Calculations on the (010) facet of Mo$_{5}$Ti$_{3}$ (C2/m, monoclinic) (t$_{film}$ = 6.7 Å) with PBEsol yield a calculated E$_{gap}$ of 0.00 eV.

With HSE06, we obtain for Sn$_{2}$CuAg$_{8}$ (C2/m, monoclinic) a calculated E$_{gap}$ of 0.00 eV.

With HSE06, we obtain for Cu$_{4}$Ac$_{4}$O$_{4}$Se$_{3}$S (I4mm, tetragonal) a calculated E$_{gap}$ of 2.52 eV.

With LDA, we obtain for Ga$_{4}$CdSb$_{4}$Te (Cm, monoclinic) a calculated E$_{gap}$ of 0.00 eV. Experimentally, Ga4CdSb4Te (alloy, F-43m) has a band gap of 0.8 eV (300 K, handbook value).

Calculations on the (010) facet of PbFrSb (C2/m, monoclinic) (t$_{film}$ = 9.2 Å) with HSE06 yield a calculated E$_{gap}$ of 0.17 eV.

With HISS, we obtain for the (110) facet of antifluorite Mg$_{2}$Ge (Fm$\bar{3}$m, cubic) (t$_{film}$ = 9.0 Å) a calculated E$_{gap}$ of 0.96 eV. Experiment gives bulk Mg2Ge (Fm-3m) a band gap of 0.57 eV (0 K, indirect).

Calculations on Heusler ScPd2Al (Fm-3m) with mBEEF yield a calculated E$_{gap}$ of 0.00 eV.

With PBEsol, we obtain for Al$_{4}$Ru$_{5}$Cr (P4/mmm, tetragonal) a calculated E$_{gap}$ of 0.00 eV.

With PBEsol, we obtain for In$_{2}$ScTe$_{4}$ (Imma, orthorhombic) a calculated E$_{gap}$ of 0.00 eV.

With HSE06, we obtain for the (100) surface of Ag2CdSiTe4 (I-42m) (12.5 Å film) a calculated E$_{gap}$ of 1.62 eV.

Calculations on Zr6C2N (P42/mnm) with HISS yield a calculated E$_{gap}$ of 0.00 eV.

Calculations on the (010) surface of La2NiTiO6 (P21/c) (11.1 Å film) with HSE06 yield a calculated E$_{gap}$ of 4.00 eV.